Computed values

We ran optB88-vdW on Hf2ZrTa3Cr6 (No. 65) (remark: doubtful: it includes the strain energy of another functional's geometry) and found that its heat of formation is 0.1 eV per atom. When CaZnAgGa (No. 216) is calculated with HSE (remark: doubtful: it includes the strain energy of another functional's geometry), the heat of formation is -0.2 eV per atom. When CaLaNi (No. 107) is calculated with GGA-PBEsol, the heat of formation is -0.1 eV per atom. When HfIrPtNi (No. 47) is calculated with MACE-MPA-0 (machine-learned potential), the heat of formation is -0.8 eV per atom. We ran LDA on Rb2TlNO4 (No. 44) and found that its heat of formation is -1.1 eV per atom. When Hg2Ge2Sb3As (No. 5) is calculated with HSE, the heat of formation is 0.0 eV per atom. We ran r2SCAN+D4 on LaSeCl (No. 62) and found that its heat of formation is -2.6 eV per atom. When ScAg (No. 63) is calculated with AM05, the heat of formation is -0.2 eV per atom. In experiments on ScAg (Pm-3m), the formation enthalpy is -52.5 kJ/mol. We ran HSE on Hf6O (No. 162) and found that its heat of formation is -0.8 eV per atom. We ran SevenNet-l3i5 (machine-learned potential) on Mg2Sc2Si2O (I4/mmm) and found that its heat of formation is -1.0 eV per atom. When CdCo2P2 (No. 139) is calculated with r2SCAN+rVV10, the heat of formation is -0.3 eV per atom. We ran r²SCAN on CaAuZn2Pb (No. 107) and found that its heat of formation is -0.4 eV per atom. When Mo2TiSe6 (C2/m) is calculated with rVV10, the heat of formation is -0.7 eV per atom. We ran PET-OMAD-S (machine-learned potential) on ZrGaAl2 (No. 139) and found that its heat of formation is -0.5 eV per atom. When Er2AsO2 (No. 139) is calculated with r²SCAN, the heat of formation is -2.8 eV per atom. We ran SevenNet-0 (machine-learned potential) on Ba2PdCu (No. 160) and found that its heat of formation is -0.4 eV per atom.